Calculated properties

[LDA] Laves phase RbBi2: E_form = -0.39 eV/atom
[PBEsol] trigonal AlBN2 [P3m1, #156]: total (electronic + ionic) dielectric constant = 10.3
[PBE] ZrTiO4 [I-4m2], -1.6% biaxial strain in the (001) plane: cell volume per atom = 13.0 Å³/atom
[MACE-MPA-0 (machine-learned potential)] SnHg2Se2Te [Immm] (remark: without LO-TO splitting): highest optical phonon frequency at Γ = 116 1/cm
[SevenNet-l3i5 (machine-learned potential)] monoclinic ordered NiGe0.25Si0.75 [Pm, #6] (remark: without LO-TO splitting): highest optical phonon frequency at Γ = 362 1/cm
[HSE06] ordered GeS0.5Se0.5, nanosheet, biaxial in-plane strain ε = +0.5%: EA = 3.07 eV
[r2SCAN] fluorite-type ScH2, +3% biaxial strain parallel to (001), zero out-of-plane strain (remark: without LO-TO splitting): highest optical phonon frequency at Γ = 1175 1/cm
[PBE] zincblende AlN (remark: doubtful: it includes the strain energy of another functional's geometry): energy relative to the P-6m2 phase = -434.9 meV atom⁻¹
[AM05] NbMoCr2Al2C2 [P3m1] (remark: doubtful: it includes the strain energy of another functional's geometry): E_form = -0.27 eV/atom
[PET-OMAD-S (machine-learned potential)] rhombohedral MgPbSSe [R3m, #160]: bulk elastic modulus = 59 GPa
[PBEsol] tetragonal Bi2O2Se [I4/mmm, #139], +4.5% [001] uniaxial strain: theoretical band gap = 0.47 eV
[PBEsol] cubic Nb3VC4 [Pm-3m, #221]: cell volume per atom = 10.5 Å³/atom
[PBEsol] trigonal InAl2P2N [P3m1, #156] (remark: doubtful: the cell is unstable against strain in DFT): stiffness matrix element C11 = 94.01 GPa, stiffness matrix element C12 = 99.31 GPa, stiffness matrix element C13 = 63.76 GPa, stiffness matrix element C33 = 195.5 GPa, stiffness matrix element C44 = 33.75 GPa
[PBE] rhombohedral PbSnSTe [R3m, #160]: cell volume per atom = 30.3 Å³/atom
[PBEsol] tetragonal SrHg2As2 [I4/mmm, #139]: density of states within about 0.2 eV of the Fermi energy = 0.396 states/eV per atom
[PBE+U] hexagonal Eu5Ga2Al3Sn [P-6m2, #187]: magnetization M = 0.00 μB per atom
[SCAN] Pb4Nb2O9 [P-3m1], at 4 GPa: effective mass of electrons = 0.65 m_0
[PBEsol] orthorhombic NiGe: density of states within about 0.2 eV of the Fermi energy = 0.297 states/eV per atom
[optB88-vdW] trigonal ordered Sn0.4Si0.6C [P3m1, #156]: orientationally averaged effective hole mass (harmonic average) = 0.547 m_0
[PBEsol] tetragonal SnCoPF [P4/mmm, #123]: bulk elastic modulus = 80 GPa
[LDA] trigonal RuRhCo2 [P3m1, #156]: E_form = 0.10 eV/atom
[PBE] natrite (Na2CO3), (001) biaxial strain, ε = -1.5% (remark: without LO-TO splitting): highest optical phonon frequency at Γ = 1416 1/cm; vs measured: Na2CO3 (C2/m): highest zone-centre phonon 1425 cm⁻¹ (film, 80 K, infrared absorption)
[SevenNet-l3i5 (machine-learned potential)] Li2TaNbSe6 [R3]: lowest ω_opt(Γ) (< 0 if imaginary) = 46.00 1/cm
[r2SCAN] monoclinic ordered Mg0.5Zn0.5Se [Cm, #8], (100) biaxial strain, ε = -0.8%: effective mass of electrons = 0.18 m_0
[PBE+U] cubic Eu6Zn23Si [Fm-3m, #225]: lattice parameter a = 13.29 Å
[PBE] hexagonal CsScCl3 [P63/mmc, #194]: lattice parameter a = 7.650 Å, cell parameter along the c axis = 5.995 Å, density = 3.107 g/cm³, average nearest-neighbor distance ⟨dNN⟩ = 2.834 Å; vs measured: a = 7.35, c = 6.045 Å (2H hexagonal perovskite (CsNiCl3 type))
[PBEsol] trigonal InGaNSb [P3m1, #156], (0001) biaxial strain, ε = +0.5%: strain along the (0001) plane normal = -0.360 %
[LDA (VWN)+U] rhombohedral BaFe2HfO6 [R3, #146]: highest spin magnetic moment among all atomic sites = 4.041 μ_B
[PBEsol] rhombohedral CdSiN2 [R3m, #160], (0001) biaxial strain, ε = +1%: cell volume per atom = 12.3 Å³/atom
[LDA] orthorhombic W2MoCrC4 [Pmm2, #25], Pmm2 atomic arrangement with 67% mixed pairs: density of states within about 0.4 eV of the Fermi energy = 0.249 states/eV per atom
[PBE+D3(BJ)] VPt3S8 [P2/m], on the lattice of VPt3Se8: magnetization M = 0.10 μB per atom
[HSE06] rhombohedral InCrO3 [R3c, #161]: theoretical band gap = 3.50 eV